First-principles data

rhombohedral Ba2BiTaO6, [0001] axis strained uniaxially by -1% by DFT (PBEsol) => volume 16 Å³ per atom
Ga2AlP3 (space group I-4m2, #119), [100] axis strained uniaxially by +1% by MACE-MPA-0 (machine-learned potential) => volume 21 Å³ per atom
HfSn3O8 (space group Pmmm, #47) by DFT (PBEsol) => volume 11 Å³ per atom
Mn2SeTe (space group R3m, #160), NSP calculation by DFT (PBEsol) => volume 20 Å³ per atom
RuNiGe4 (space group R-3m, #166) by DFT (PBEsol) => volume 16 Å³ per atom
millerite (nickel(II) sulfide), ε_biax = -2% in the (0001) plane by DFT (PBEsol) => volume 13 Å³ per atom [lab value: unstrained NiS (R3m): volume 13.96 Å³/atom (diffraction)]
NaCl-type barium sulfide, [110] axis strained uniaxially by +1% by PW91 => volume 34 Å³ per atom [lab value: unstrained BaS (Fm-3m): volume 32.58 Å³/atom (diffraction)]
Li2ZrSO6 (space group R3, #146) by PET-OMat-S+D3(BJ) (machine-learned potential) => volume 9 Å³ per atom